At the PBEsol level, the (11-20) surface of ScZnInO4 (R3m) (8.5 Å film) shows an E_surf of 1.1 J/m2.
At the rSCAN level, the (11-20) surface of BeTiB (P-6m2) (9.8 Å film) shows an electronic density of states near the Fermi level (within about 0.2 eV) of 0.536 states/eV per atom.
According to PBE, TiRuAgAl (F-43m, no. 216) has a lattice parameter along the a axis of 6.261 angstrom, a density of 7.682 g/cm³, a mean nearest-neighbour (NN) spacing of 2.711 angstrom and a minimum nearest-neighbour distance of 2.711 angstrom.
According to PBEsol, Rb3KHg2O4 (Amm2, no. 38) has a density of 5.392 g/cm³, a mean nearest-neighbour (NN) spacing of 2.274 angstrom, a lattice parameter along the a axis of 5.753 angstrom, a cell length b of 5.760 angstrom, a c-axis length of 14.14 angstrom and a mean interatomic distance between potassium and its 5 nearest neighbouring atoms of 2.859 angstrom.
At the PBE level, the (010) surface of GeSi2N4 (P21/m) (6.0 Å film) shows a mean nearest-neighbour (NN) spacing of 1.698 angstrom, a film thickness measured between the outermost atomic centers of 4.967 angstrom and a minimum nearest-neighbour distance of 1.617 angstrom.
According to HSE06, a neutral Ca-on-Fe antisite in CaFeP2O7 (P-1) (44-atom cell) (remark: doubtful) has a computed largest spacing between adjacent energy levels near the Fermi level of 3.822 eV.
According to PBEsol, a Cd atom occupying a Li lattice site (next to 8 Li) in Li3In (Fm-3m, no. 225) (1-in-24 replacement) has an electronic density of states near the Fermi level (within about 0.4 eV) of 0.377 states/eV per atom.
According to r2SCAN, a Sb atom occupying a S lattice site (site 1 of 2) in WSeS (tungsten sulfide selenide) (P-6m2, no. 187) (1-in-12 replacement) has a computed largest spacing between adjacent energy levels near the Fermi level of 0.630 eV and a computed highest occupied to lowest unoccupied eigenvalue gap of 0.000 eV. In the lab, WSeS (P3m1) shows an optical gap of 1.9 eV (film, 1 layer, 0 K, photoluminescence).